Calculated properties

When WC (P-6m2) is measured, the mean surface energy is 2.8 J/m². The (10-10) facet of tungsten monocarbide [P63/mmc, hexagonal] (d_slab = 12.6 Å) was studied in LDA (remark: doubtful: it includes the strain energy of another functional's geometry), where its surface energy per unit area equals 2.93 J m-2. Within PBEsol, HfSiC2 [P3m1, trigonal] is found to have a cell volume per atom of 13.0 Å³ per atom. Measurements on SrTiO3 (Pm-3m) find a shear modulus of 116.8 GPa, a Young's modulus of 285 GPa, a C11 of 318.1 GPa (cubic, single crystal), a C12 of 102.7 GPa (cubic, single crystal, 298 K) and a C44 of 123.6 GPa (single crystal, 293 K, ultrasonic). Within PBE, cubic strontium titanium oxide [Pm-3m, cubic] is found to have a Hill shear modulus of 107.9 GPa, an E_Hill of 267.2 GPa, an elastic constant C11 of 313.7 GPa, an elastic constant C12 of 98.39 GPa and an elastic constant C44 of 108.0 GPa. Within MACE-MPA-0 (machine-learned potential), MgHg3S3O [P3m1] is found to have an elastic Debye temperature θD of 164.0 K. Within PBE, the (10-10) surface of Na2LiF3 [P-3m1] (5.5 Å film) is found to have a CBM depth below vacuum of 1.79 eV. Within rev-vdW-DF2, Zr2AlC MAX phase is found to have a DOS within ~0.4 eV of EF of 0.423 states/eV per atom. Within PBE, a neutral aluminum vacancy in Hf2W2AlC3 [P-3m1, trigonal] (48-atom simulation cell, with respect to the elemental phases) is found to have a defect formation energy of 2.53 eV. The (001) facet of NiCu5 [P2/m, monoclinic] (d_slab = 12.5 Å) was studied in PBEsol (remark: doubtful: it includes the strain energy of another functional's geometry), where its surface energy per unit area equals 1.69 J m-2. WMoSeTeS2 [P3m1, trigonal] was studied in PBE (remark: doubtful: it includes the strain energy of another functional's geometry), where its mixing enthalpy with respect to P3m1 WMoSeTe3 and P3m1 WMoSeS3 equals 15.97 meV/atom. Within LDA, Fe3Ni5 [P2/m, monoclinic] (remark: doubtful) is found to have a DOS within ~0.4 eV of EF of 1.258 states/eV per atom. The (001) facet of Na2CuInP2 [P-4m2, tetragonal] (d_slab = 14.2 Å) was studied in PBE (remark: doubtful: the gap is so narrow that the bands may be crossed or inverted), where its calculated minimum direct energy gap equals 0.085 eV. A tin-for-antimony substitution in Mg6GaSb [Pmm2, orthorhombic] (site fraction 1/4) was studied in PBE (remark: doubtful: it includes the strain energy of another functional's geometry), where its ΔE_sub equals 0.09 eV. When GaAs (F-43m) is measured, the volume is 22.59 Å³/atom (diffraction). zinc-blende GaAs [F-43m] was studied in PET-MAD-S 1.6 (machine-learned potential), where its cell volume per atom equals 22.8 Å³ per atom. A chlorine-for-selenium substitution in CdI2-type platinum(IV) selenide (site fraction 1/18) was studied in PET-OMat-S (machine-learned potential) (remark: doubtful: it includes the strain energy of another functional's geometry), where its ΔE_sub equals 0.18 eV. Within PBE+D3(BJ), W2MoS5Se [Cm, monoclinic] is found to have a lattice parameter a of 12.32 angstrom, a b lattice parameter of 3.178 angstrom, a cell parameter along the c axis of 9.544 angstrom, a density ρ of 7.309 g/cm^3, a mean nearest-neighbour distance of 2.415 angstrom and a β angle of the conventional unit cell of 121.2 °. MgZn3O4 [Amm2, orthorhombic] was studied in LDA, where its lattice parameter a equals 3.231 angstrom, its b lattice parameter equals 7.702 angstrom, its cell parameter along the c axis equals 7.692 angstrom, its density ρ equals 4.936 g/cm^3, its mean nearest-neighbour distance equals 1.922 angstrom and its smallest interatomic separation equals 1.917 angstrom.